First-principles data

r2SCAN predicts that PbSc₂Te₄ (C2/m) has a magnetic moment per atom of 0.0 Bohr magnetons per atom.
rev-vdW-DF2 gives Sb₄PSe₇ (P3̄m1) a magnetic moment per atom of 0.0 Bohr magnetons per atom.
HSE06 gives Y₂ScN₃ (Immm) a magnetic moment per atom of 0.0 Bohr magnetons per atom.
r2SCAN predicts that MgCuAs (Pnma) has a magnetic moment per atom of 0.0 Bohr magnetons per atom.
r2SCANh gives TbAgTe₂ (P4̄2₁m) (remark: 4f moments left out) a magnetic moment per atom of 0.0 Bohr magnetons per atom.
r2SCAN gives Zr₅Se₄ (I4/m) a magnetic moment per atom of 0.0 Bohr magnetons per atom.
PBE0 gives thortveitite-type In₂Si₂O₇ a magnetic moment per atom of 0.0 Bohr magnetons per atom.
r2SCAN+rVV10 gives MgHgSn₂P₄ (I4̄) a magnetic moment per atom of 0.0 Bohr magnetons per atom.
r2SCAN+rVV10 predicts that InI₇ (P1̄) has a magnetic moment per atom of 0.0 Bohr magnetons per atom.
r2SCAN predicts that YScV2O8 (I-4m2) has a magnetic moment per atom of 0.0 Bohr magnetons per atom.
r2SCAN predicts that Sr2CoO4 (I4/mmm) has a magnetic moment per atom of 0.3 Bohr magnetons per atom.
HSE06 predicts that ZrTaO₄ (C2/m) has a magnetic moment per atom of 0.0 Bohr magnetons per atom.
r2SCAN predicts that Sr₃MgSi₂O₈ (C2/c) has a magnetic moment per atom of 0.0 Bohr magnetons per atom.
r2SCAN predicts that La₂Si₃O₉ (P6₃/m) has a magnetic moment per atom of 0.0 Bohr magnetons per atom.
r2SCAN gives GdCo₃B₂ (P6/mmm) (remark: the magnetic order is undecided) a magnetic moment per atom of 0.0 Bohr magnetons per atom. When it is measured, the saturation moment per atom is 1.15 μB (magnetization).
r2SCAN+rVV10 gives Sc₂AsTe (R3̄m) a magnetic moment per atom of 0.0 Bohr magnetons per atom.